{"compound": "Sn2TiSiO8", "space_group": "#156", "method": "r²SCAN", "harmonic mean of the directional hole effective masses [mₑ]": 3.112}
{"compound": "Cu7InO4", "space_group": "#10", "system": "at p = 2 GPa", "method": "GGA-PBEsol", "distance from oxygen to the furthest atom in its first coordination sphere [angstrom]": 1.857, "volume strain ε_V [%]": -2.576}
{"compound": "ZnCd2Se3", "space_group": "#156", "method": "MACE-MPA-0 (machine-learned potential)", "formation energy from the elements [eV/atom]": -0.65}
{"compound": "PtRu9", "space_group": "#187", "system": "-0.5% equibiaxial strain in (10-10)", "method": "GGA-PBEsol", "atomic volume [A^3/atom]": 13.4}
{"compound": "K3Br2I", "space_group": "P-6m2", "system": "on the lattice of Tl3Br2I", "method": "GGA-PBEsol", "static dielectric constant": 5.3}
{"compound": "BaSr2Ti3O9", "space_group": "Cmmm", "system": "+1% biaxial strain in the (001) plane", "method": "GGA-PBEsol", "E_strained − E_unstrained [meV per atom]": 2.504, "average of the two in-plane principal stresses (tension taken as positive) [GPa]": 3.582}
{"compound": "IrW3Ti4Si8", "space_group": "#6", "system": "at p = 8 GPa", "method": "GGA-PBEsol", "a-axis lattice constant [angstrom]": 5.852, "b [angstrom]": 3.917, "unit cell dimension c [angstrom]": 9.481, "theoretical density [g/cm³]": 8.863, "⟨d_NN⟩ [angstrom]": 2.458, "minimum first-shell distance around Ir [angstrom]": 2.470}
{"compound": "KScSn2O6", "space_group": "Pmm2", "method": "MACE-MPA-0 (machine-learned potential)", "lowest zone-centre optic mode frequency (negative when imaginary) [cm-1]": -75.47}
{"compound": "In2B2AsSb3", "space_group": "Pmm2", "method": "PET-OMat-S (machine-learned potential)", "remark": "doubtful: it relaxed to a cell whose proportions differ from the given one's by over 8%", "lowest zone-centre optic mode frequency (negative when imaginary) [cm-1]": 26.32}
{"compound": "gamma-Si3N4", "space_group": "Fd-3m", "method": "GGA-PBE", "atomic volume [A^3/atom]": 8.5, "expt.": "Si3N4 (P63/m): volume 10.39 Å³/atom (150 K, diffraction)"}
{"compound": "ScTaO4 (scandium tantalate)", "space_group": "#65", "system": "in the unit cell of AlTaO4", "method": "GGA-PBEsol", "harmonic mean of the directional hole effective masses [mₑ]": 1.871}
{"compound": "ZrGeSi2O8", "space_group": "#35", "method": "HSE06@PBE", "calculated minimum vertical band gap [eV]": 4.433}
{"compound": "NbTiSi4", "space_group": "#22", "system": "-2.25% biaxial strain in (001), no Poisson relaxation", "method": "PET-OMat-S (machine-learned potential)", "E_strained − E_unstrained [meV per atom]": 17.51, "average of the two in-plane principal stresses (tension taken as positive) [GPa]": -8.961}
{"compound": "GaInPAs", "space_group": "#160", "system": "+0.75% equibiaxial strain in (0001)", "method": "LDA", "lowest zone-centre optic mode frequency (negative when imaginary) [cm-1]": 55.00}
{"compound": "ZrTi3Ge4Si4", "space_group": "C2", "system": "-0.5% uniaxial strain along [001]", "method": "r²SCAN", "a-axis lattice constant [angstrom]": 8.546, "b [angstrom]": 5.003, "unit cell dimension c [angstrom]": 8.714, "theoretical density [g/cm³]": 5.685, "⟨d_NN⟩ [angstrom]": 2.573, "minimum first-shell distance around Ti [angstrom]": 2.578}
{"compound": "TaPbAsO6", "space_group": "#149", "method": "MACE-MPA-0 (machine-learned potential)", "formation energy from the elements [eV/atom]": -2.04}
{"compound": "anatase HfO2", "space_group": "I41/amd", "system": "+1.2% shear strain between [110] and [001]", "method": "GGA-PBEsol", "static dielectric constant": 12.8, "expt.": "unstrained HfO2 (phase not stated): static permittivity 25 (bulk value)"}
{"compound": "CaBi2SnO6", "space_group": "R-3", "system": "+1.5% biaxial strain in the (0001) plane, other dimensions held", "method": "HSE", "calculated minimum vertical band gap [eV]": 4.149}
{"compound": "half-Heusler CoTiAs", "method": "PET-OMAD-S (machine-learned potential)", "lowest zone-centre optic mode frequency (negative when imaginary) [cm-1]": 244.3}
{"compound": "AlGaInN3", "space_group": "#44", "system": "+1.2% equibiaxial strain in (001)", "method": "GGA-PBE", "CBM effective mass [mₑ]": 0.13}
{"compound": "Cd2CuO3", "space_group": "Immm", "method": "GGA-PBE", "D(E) averaged from about 0.2 eV below to about 0.2 eV above E_F [states/eV per atom]": 0.137}
{"compound": "Se (selenium)", "space_group": "#12", "system": "at p = 6 GPa", "method": "PET-OMat-S (machine-learned potential)", "remark": "doubtful: it relaxed to a cell whose proportions differ from the given one's by over 8%", "atomic volume [A^3/atom]": 21.3, "expt.": "Se (P21/c) at ambient pressure: volume 28.47 Å³/atom (173 K, diffraction)"}
{"compound": "GaBNAs", "space_group": "P-6m2", "system": "+1% uniaxial strain along [11-20]", "method": "LDA", "E_strained − E_unstrained [meV per atom]": 1.666, "longitudinal stress in uniaxial tension (+) or compression (−) [GPa]": 3.439}
{"compound": "VTaK2O6", "space_group": "#225", "method": "PET-OMAD-S (machine-learned potential)", "incompressibility [GPa]": 186}
{"compound": "MnNBr", "space_group": "#187", "system": "at p = 2 GPa", "method": "LDA", "remark": "not the ground state", "maximum site-projected spin moment [μ_B]": 4.663}
{"compound": "Sn2CdMgO6", "space_group": "#31", "method": "SCAN", "remark": "doubtful: it includes the strain energy of another functional's geometry", "formation energy from the elements [eV/atom]": -1.99}
{"compound": "double perovskite strontium magnesium molybdate", "space_group": "#87", "system": "+1.2% [100] uniaxial strain", "method": "GGA-PBEsol", "remark": "without LO-TO splitting", "top zone-centre optical mode [cm-1]": 804}
{"compound": "TaPtS4", "space_group": "P2/m", "method": "r²SCAN", "D(E) averaged from about 0.2 eV below to about 0.2 eV above E_F [states/eV per atom]": 0.570}
{"compound": "Ga2InAs3", "space_group": "#44", "system": "+4.5% axial strain along [001] at fixed cross-section", "method": "SevenNet-0 (machine-learned potential)", "lowest zone-centre optic mode frequency (negative when imaginary) [cm-1]": 63.69}
{"compound": "Fe2Cr", "space_group": "#69", "system": "+1% biaxial strain in (001), no Poisson relaxation", "method": "SevenNet-l3i5 (machine-learned potential)", "remark": "doubtful: it relaxed to a cell whose proportions differ from the given one's by over 8%", "E_strained − E_unstrained [meV per atom]": 4.014, "average of the two in-plane principal stresses (tension taken as positive) [GPa]": 5.877}
{"compound": "HgCd2Mg2Se5", "space_group": "#156", "system": "+3% equibiaxial strain in (11-20)", "method": "MACE-MPA-0 (machine-learned potential)", "E_strained − E_unstrained [meV per atom]": 10.33, "average of the two in-plane principal stresses (tension taken as positive) [GPa]": 1.914}
{"compound": "rhombohedral double perovskite TaBiBa2O6", "system": "+2% equibiaxial strain in (0001)", "method": "GGA-PBEsol", "calculated minimum vertical band gap [eV]": 2.406, "expt.": "TaBiBa2O6 (R-3): band gap 3.2 eV (film, 40 nm, optical absorption)"}